Simulation summary

Q: What does PBE give for InSrAs (space group P3m1)?
A: The volume per atom is 31.0 Å3/atom.

Q: What does PBE give for AuZn (space group P63/mmc)?
A: The volume per atom is 19.2 Å3/atom.
When AuZn (Pm-3m) is measured, the volume is 15.58 Å³/atom (diffraction).

Task: estimate the PBE+D3(BJ) result for GeSiC2 (space group P3m1).
Answer: volume per atom 11.3 Å3/atom

Task: estimate the MACE-MPA-0 (machine-learned potential) result for Ti2ZrHfO8 (space group C2/m).
Answer: volume per atom 11.8 Å3/atom

Q: What does PET-OMAD-S (machine-learned potential) give for hexagonal CuSe (uniaxially strained by -2% along [0001])?
A: The volume per atom is 19.1 Å3/atom.
As measured, unstrained CuSe (P63/mmc) has a volume of 19.31 Å³/atom (diffraction).

Q: What does PBE give for fluorite-type CoSi2?
A: The volume per atom is 12.9 Å3/atom.
Experimentally, it has a volume of 12.87 Å³/atom (diffraction).

Q: What does PET-MAD-S 1.6 (machine-learned potential) give for Sn3Cu3Ag4 (space group Amm2) (P = 10 GPa)?
A: The volume per atom is 16.5 Å3/atom.

Q: What does vdW-DF-cx give for VNb (space group Cmmm)?
A: The volume per atom is 15.5 Å3/atom.

Task: estimate the PET-OMat-S (machine-learned potential) result for NaLiSb2F12 (space group R-3m).
Answer: volume per atom 17.2 Å3/atom

Q: What does PET-OMat-S (machine-learned potential) give for ordered Ga0.5Al0.5Sb (space group P3m1) (-4.5% (11-20) biaxial strain)?
A: The volume per atom is 28.5 Å3/atom.

Task: estimate the PET-OMat-S (machine-learned potential) result for Cu3Ni (space group Cmmm) (+2.4% (100) biaxial strain).
Answer: volume per atom 11.8 Å3/atom

Q: What does PBEsol give for CuPt-ordered GaP0.5As0.5 (space group R3m)?
A: The volume per atom is 21.8 Å3/atom.